Computed values

- ZnMgO2 [P4/nmm], at 1.5 gigapascals: optB88-vdW volume 9.8 A^3/atom
- Zn3PbSe2Te2 [Pm]: PET-OMat-S (machine-learned potential) formation energy -0.47 eV atom⁻¹
- Ca2BaSeO6 [R-3], (0001) biaxial strain, ε = -2%: PBEsol minimum optical phonon frequency ω_min at the Γ point (imaginary modes negative) 97.78 cm⁻¹, ε∞ (isotropic average) 3.909, directionally averaged long-wavelength refractive index 1.977, signed birefringence (nε − nω) -0.014
- ZnZr4C2Sb [P-6m2]: r2SCAN D(E) averaged from about 0.2 eV below to about 0.2 eV above EF 0.523 states/eV per atom
- Ga2O3 [Pbcn], (010) biaxial strain, ε = +1%: HSE06 maximum first-shell Ga–neighbour separation r_max 2.156 Å, strain perpendicular to the (010) plane -0.716 %
- chalcostibite CuSbS2: optB88-vdW (remark: without LO-TO splitting) top zone-centre optical mode 330 cm⁻¹; vs measured: CuSbS2 (chalcostibite, Pnma): highest zone-centre phonon = 335 cm⁻¹ (film, Raman)
- Hg2AuBSe2S2 [Pmn21]: PBEsol+D3(BJ) (remark: doubtful: it includes the strain energy of another functional's geometry) formation energy -0.14 eV atom⁻¹
- AgIrTi4 [P4/mmm], at 2 gigapascals: r2SCAN+SOC volume 16.1 A^3/atom
- HfPdAgIn [F-43m]: HSE06 c44 76.04 GPa, Poisson's ratio (Voigt–Reuss–Hill average) 0.381
- Co3Ag3Se5S [Cm]: HSE06 calculated VBM–CBM gap 0.68 eV
- In3Ru [P42/mnm], (110) biaxial strain, ε = +2%: HSE06 calculated direct gap Eg,dir 0.916 eV, E(ε) − E(0) 9.884 meV atom⁻¹, avg. in-plane stress (+ = tension) 3.451 GPa
- KGeF3 [P21/m]: HSE06 calculated VBM–CBM gap 5.05 eV
- DyKTe2 [R-3m]: PBEsol K0 28 GPa
- In2Zn2CdO6 [R3m], at 10 gigapascals: HSE06 relative volume variation -5.952 %
- GaCuHf2 [Amm2]: N12 formation energy -0.34 eV atom⁻¹
- W3TiSi8 [Pmmm]: r2SCAN volume 13.5 A^3/atom
- GaMnGe [P4/nmm], (100) biaxial strain, ε = -2.4%: r2SCAN+rVV10 D(E) averaged from about 0.2 eV below to about 0.2 eV above EF 0.489 states/eV per atom, spin polarisation in the vicinity of the Fermi level 3.03 %, highest spin moment of any atom 2.957 Bohr magnetons, E(ε) − E(0) 9.659 meV atom⁻¹, avg. in-plane stress (+ = tension) -4.545 GPa; vs measured: unstrained GaMnGe (Cu2Sb type, P4/nmm): ordered moment = 1.66 μB (for Mn, M(I) site)
- BaZn2O3 [Immm]: PBEsol+D3 formation energy -2.05 eV atom⁻¹
- SnCuPd2 [I4/mmm]: TM calculated VBM–CBM gap 0.00 eV
- WMoTi4C4 [Pm], (001) biaxial strain, ε = -1.5%: r2SCAN+rVV10 D(E) averaged from about 0.2 eV below to about 0.2 eV above EF 0.241 states/eV per atom
- Li6AsO5I [F-43m]: r2SCAN+D3(BJ)-ATM (remark: doubtful) hole effective mass (harmonic mean over directions) 2.821 mₑ
- Ga3In3PAs5 [Pmm2]: r2SCAN hole effective mass (harmonic mean over directions) 0.081 mₑ
- PbSn7O12 [P1]: r2SCAN+rVV10 hole effective mass (harmonic mean over directions) 1.229 mₑ, mixing energy relative to Pb2O3 and Sn2O3 in the P21/c structure 68.55 meV atom⁻¹
- Ti3SnS8 [C2/m]: r2SCAN+D3(BJ) (remark: doubtful: the gap is so narrow that the bands may be crossed or inverted) calculated direct gap Eg,dir 0.524 eV
- V3Ta2 [Fmmm]: r2SCAN minimum optical phonon frequency ω_min at the Γ point (imaginary modes negative) 57.21 cm⁻¹
- Co2Pd3Pt3 [Fmmm]: r2SCAN+rVV10 volume 14.2 A^3/atom
- AlZn7 [Fm-3m]: LAK formation energy 0.05 eV atom⁻¹
- HfSrP2O8 [C2/m]: PBEsol volume 13.8 A^3/atom
- PtPd3 [Cmmm]: PET-OMAD-S (machine-learned potential) (remark: without LO-TO splitting) top zone-centre optical mode 237 cm⁻¹
- InMn2CuS4 [I-42m]: r2SCAN+rVV10 volume 20.9 A^3/atom
- Mg2HfGeSe6 [R3]: PET-OMAD-S (machine-learned potential) (remark: without LO-TO splitting) top zone-centre optical mode 241 cm⁻¹
- B4P2AsSb [Amm2]: SCAN+rVV10 hole effective mass (harmonic mean over directions) 0.252 mₑ